Calculated properties

La5PSb4 [I4/mmm], +2.4% biaxial strain in the (001) plane / PET-OMat-S (machine-learned potential) / volume 35.1 Å^3/atom
GaIn$_{3}$As$_{4}$ [Amm2] / PET-MAD-S 1.6 (machine-learned potential) / volume 28.4 Å^3/atom
TaTiSi3C5 [Cm], -1% uniaxial strain along [001] / DFT (PBEsol) / volume 11.5 Å^3/atom
NiV$_{2}$TiSi$_{2}$ [R-3m], -3% biaxial strain in the (0001) plane / DFT (PBEsol) / volume 14.9 Å^3/atom
AlSn$_{5}$Co$_{6}$ [Cmmm], +1.2% biaxial strain in the (010) plane / MACE-MPA-0 (machine-learned potential) / volume 14.7 Å^3/atom
Ir$_{4}$ScMg [F-43m] / r2SCAN meta-GGA / volume 16.5 Å^3/atom
MoPd4 [I4/m] / vdW-DF2 / volume 16.6 Å^3/atom
ZrSeS [P-4m2], +1% uniaxial strain along [100] / N12 / volume 24.0 Å^3/atom
antimonyl bromide (SbOBr) [P4/nmm] / HSE06+D3 / volume 20.2 Å^3/atom
cobalt distannide (CoSn$_{2}$) [I4/mcm], -0.75% uniaxial strain along [001] / r2SCAN meta-GGA / volume 18.0 Å^3/atom [lab value: unstrained CoSn2 (I4/mcm): volume = 18.42 Å³/atom (diffraction)]
GeClF$_{3}$ [Cmc2$_{1}$], at 3 GPa / rVV10 / volume 15.6 Å^3/atom
Zn$_{4}$CdS$_{2}$Se$_{3}$ [Imm2] / DFT (PBEsol) / volume 22.1 Å^3/atom
Al$_{2}$CoW$_{2}$Nb [Pmma] / MS-B86bl / volume 14.7 Å^3/atom
Pb$_{2}$CPNIBr [Pm] / DFT (PBEsol) / volume 28.0 Å^3/atom
Ga4N2PAs [P3m1], P3m1 order with 40% unlike pairs / DFT (PBEsol) / volume 16.1 Å^3/atom
Ta2NbW5 [Cmmm] / SOGGA / volume 16.2 Å^3/atom